When rhombohedral ZnMg5O6 (R32, no. 155) is calculated with M06-SX, the calculated energy band gap is 4.76 eV. We ran GGA-PBEsol on tetragonal IrMo (P4/mmm, no. 123) (in the VIr lattice) and found that its calculated energy band gap is 0.00 eV. Experiment gives unstrained IrMo (Pmma) a band gap of 0 eV (a metal, no gap). When monoclinic CaSr2BaSe4 (P2/m, no. 10) is calculated with GGA-PBEsol, the calculated energy band gap is 1.89 eV. When Pt4Cu (I4/mmm) is calculated with HSE, the calculated energy band gap is 0.00 eV. When monoclinic GaAlCu4S6 (Cm, no. 8) is calculated with r2SCAN+D4, the calculated energy band gap is 0.00 eV. We ran B1WC on trigonal Sn4Ge2SeTe5 (P3m1, no. 156) and found that its calculated energy band gap is 0.65 eV. When MgHgZn3Te5 (R3m) is calculated with HSE, the calculated energy band gap is 1.31 eV. When orthorhombic AuRbS2 (Pmmm, no. 47) (in the KAuS2 lattice) is calculated with PBE0, the calculated energy band gap is 2.03 eV. We ran r²SCAN on tetragonal Ga2IrRu (P4/mmm, no. 123) and found that its calculated energy band gap is 0.00 eV. We ran HISS+SOC on InAl3AsSb3 (Amm2) and found that its calculated energy band gap is 1.08 eV. When 3C-SiC (F-43m, no. 216) is calculated with HSE, the calculated energy band gap is 2.22 eV. Experiment gives it a band gap of 2.4 eV (3C, indirect). We ran RS-DDH on CaMgAsO4F (C2/c) (at 8 GPa) and found that its calculated energy band gap is 8.35 eV. When AlBN2 (P3m1) (-1% biaxial strain in the (0001) plane) is calculated with EV93, the calculated energy band gap is 4.54 eV. When cubic SnCdF6 (Fm-3m, no. 225) (in the CaSnF6 lattice) is calculated with LAK, the calculated energy band gap is 4.74 eV. When HfPd2Al (P4/mmm) is calculated with HSE, the calculated energy band gap is 0.00 eV. In experiments on HfPd2Al (L2_1, Fm-3m), the band gap is 0 eV (a metal, no gap). We ran DD-r2SCANH on orthorhombic SiO2 (C222_1, no. 20) (pressure: 4 GPa) and found that its calculated energy band gap is 10.45 eV. When SiO2 (P3221) at ambient pressure is measured, the optical gap is 9.65 eV (low-loss EELS onset).